HSE06@PBE run on BaTeO3 [P21/m] finished: calculated band gap = 3.67 eV; vs observed: optical gap = 3.8 eV (from a Tauc plot for direct transitions, at an unstated temperature, by diffuse reflectance, on a powder)
GW (G0W0 from PBE) run on cubic SrF2 [Fm-3m] finished: calculated band gap = 9.96 eV
WC run on NbVNa2O6 [Fm-3m] finished: calculated band gap = 0.58 eV
PBE run on Al3NiPt [P3m1], +1% biaxial strain parallel to (0001) finished: calculated band gap = 0.00 eV
GW (G0W0 from PBE) run on zinc blende AlP finished: calculated band gap = 2.34 eV; vs observed: band gap = 2.52 eV
LDA run on CsCl-type RbBr [Pm-3m] finished: calculated band gap = 4.17 eV; vs observed: RbBr (rocksalt, Fm-3m): band gap = 7.4 eV
rev-vdW-DF2 run on Sn3CuIn2 [P63/mmc] finished: calculated band gap = 0.00 eV
PBEsol+D3(BJ) run on ZnO finished: calculated band gap = 0.72 eV; vs observed: band gap = 3.35 eV (wurtzite, 300 K, direct)
PBE+D3(BJ) run on GaInSeTe [P3m1] finished: calculated band gap = 0.30 eV
PBEsol run on CaLiF3 [Cmcm] finished: calculated band gap = 6.51 eV
PBEsol run on NbTaC [P2/m], +0.5% biaxial strain parallel to (001) finished: calculated band gap = 0.00 eV
PBEsol run on NbGaC2 [P63mc] finished: calculated band gap = 0.26 eV